crystal; space group; system; experimental value; theory; remark; result
Ca2TiMnO6; P4/mmm; -; -; PET-OMat-S (machine-learned potential); not the ground state; bulk modulus 157 GPa
PdNb2Te6; -; ultrathin sheet; -; rev-vdW-DF2; -; work function 4.81 eV
PbSrNb2O6; P4/mmm; -1.2% biaxial strain in the (001) plane; -; r2SCAN; -; "density of states within about 0.2 eV of the Fermi level 0.296 states/eV per atom; energy relative to the unstrained cell 4.757 meV/atom; mean in-plane stress, positive in tension -4.923 GPa"
Zr10Al3Sb3; P-62m; -2.4% biaxial strain in the (0001) plane; -; AM05; -; density of states within about 0.4 eV of the Fermi level 0.654 states/eV per atom
zinc-blende GaN; -; +1.6% uniaxial strain along [001]; unstrained GaN (P63mc): volume = 11.52 Å³/atom (diffraction); revPBE+D3; -; volume 12.0 Å³ per atom
Pt2SSe3; P2/m; -; -; rev-vdW-DF2; -; volume 20.1 Å³ per atom
MgZnAl4O8; F-43m; -; -; PBEsol; -; formation energy -2.88 eV per atom
TiW3C2N2; P3m1; -; -; PET-OMAD-S (machine-learned potential); -; "shear modulus (Hill average) 199.1 GPa; Young's modulus (Hill average) 495.8 GPa; elastic constant C11 580.9 GPa; elastic constant C12 179.4 GPa; elastic constant C13 177.2 GPa; elastic constant C33 702.0 GPa"